DFT results

| Crystal | Symmetry | Case | Method | Remark | Result | lab value |
|---|---|---|---|---|---|---|
| CdZnSSe | P3m1 | (0001) biaxial strain, ε = -0.5% | DFT-PBE | - | lowest Γ-point phonon frequency excluding acoustic modes (imaginary reported as negative) 45.41 1/cm | - |
| PbHfO2S | P4/mmm | P = 3 GPa | DFT-HSE06 | - | calculated bandgap 1.90 eV | - |
| In3P2Sb | I-4m2 | P = 4.5 GPa | PBE+D4 | - | V/N 26.8 Å³ per atom | - |
| Li2PbNAs | P4/mmm | - | rSCAN | - | density of electronic states g(E) within roughly 0.2 eV on either side of the Fermi level 0.511 states/eV per atom | - |
| Co3Pt2Cu3Al8 | Pmm2 | (001) biaxial strain, ε = +1.2% | DFT-r2SCAN | - | net magnetization 0.13 Bohr magnetons per atom | - |
| Na4HgSb2 | R-3m | - | WC | - | hole effective mass (harmonic mean over directions) 0.501 m0; shear modulus (VRH average) 8.80 GPa; E_Hill 22.88 GPa; C11 38.79 GPa; C12 9.61 GPa | - |
| L11 CuPt | R-3m | cell parameters taken from NiPt | DFT-PBE | doubtful | density of electronic states g(E) within roughly 0.2 eV on either side of the Fermi level 0.420 states/eV per atom | - |
| Hf3Si3N8 | C2 | - | DFT-r2SCAN | doubtful | hole effective mass (harmonic mean over directions) 3.542 m0 | - |
| Ta2NbSi6 | C222 | on the lattice of Ta2NbGe6 | DFT-PBEsol | - | density of electronic states g(E) within roughly 0.2 eV on either side of the Fermi level 0.395 states/eV per atom | - |
| cesium germanium trichloride | R3m | - | PBEsol+D3 | doubtful: this method may have relaxed the cell to another structure than the given one | bulk modulus B 27 GPa | - |
| MgI2O6 | P2_1 | - | DFT-PBE | - | unit-cell parameter a 5.545 angstrom; unit-cell edge length b 5.423 angstrom; unit-cell parameter c 9.428 angstrom; density 4.383 g/cm^3; avg. NN distance r_NN 1.863 angstrom; β (conventional cell) 90.34 degrees | a = 10.947, b = 5.135, c = 10.967 Å (powder X-ray diffraction, on the paper's own axes) |
| barium manganite | R3m | - | DFT-PBEsol | - | V/N 12.5 Å³ per atom | BaMnO3 (P63/mmc): volume 13.03 Å³/atom (diffraction) |
| beta-silicon nitride | - | +4.5% shear deformation between [1-100] and [11-20] | DFT-PBE | - | avg. NN distance r_NN 1.742 angstrom; shortest N nearest-neighbour distance 1.736 angstrom; longest N–neighbour distance in the first coordination sphere 1.757 angstrom | - |
| TiMoN2 | P-6m2 | - | MS2 | - | density of electronic states g(E) within roughly 0.2 eV on either side of the Fermi level 0.296 states/eV per atom; mean carrier speed at the Fermi energy 2.205 10⁵ m/s | - |
| NiAs-type MoN | P63/mmc | +2% uniaxial strain along [1-100] | DFT-PBEsol | - | density of electronic states g(E) within roughly 0.2 eV on either side of the Fermi level 0.463 states/eV per atom; mean carrier speed at the Fermi energy 6.955 10⁵ m/s | - |
| Mo2ReS6 | P3m1 | P = 2 GPa | PBE+D3(BJ) | doubtful | net magnetization 0.03 Bohr magnetons per atom | - |